Computed values

r2SCAN+rVV10 predicts that Zr2NBr2 in R-3m has an average volume per atom of 19.6 Å³ per atom.
r2SCAN predicts that K2BaGeS4 in C2 (no spin) has an average volume per atom of 27.7 Å³ per atom.
HSE06 gives Cs2AgAuC4 in #139 an average volume per atom of 30.8 Å³ per atom.
PBE gives Sr3IrN3 in #176 an average volume per atom of 19.7 Å³ per atom.
r2SCAN gives Cs2CoVCl6 in Pmma an average volume per atom of 27.5 Å³ per atom.
HSEsol gives CsBa3GeCl3 in #221 an average volume per atom of 35.4 Å³ per atom.
r2SCAN predicts that La6CoBi2 in #14 has an average volume per atom of 34.2 Å³ per atom.
r2SCAN gives Cs2NaBiI6 in #87 an average volume per atom of 46.7 Å³ per atom.
PBE gives Be2(H2PO2)3(OH) in #5 an average volume per atom of 17.4 Å³ per atom.
r2SCAN+U predicts that YVO4 in I41/amd has an average volume per atom of 13.3 Å³ per atom. As measured, it has a volume of 13.28 Å³/atom (diffraction).
r2SCAN predicts that PbPdF6 in #148 has an average volume per atom of 12.9 Å³ per atom.
r2SCAN+rVV10 gives CaPbFe2O6 in #225 an average volume per atom of 10.9 Å³ per atom.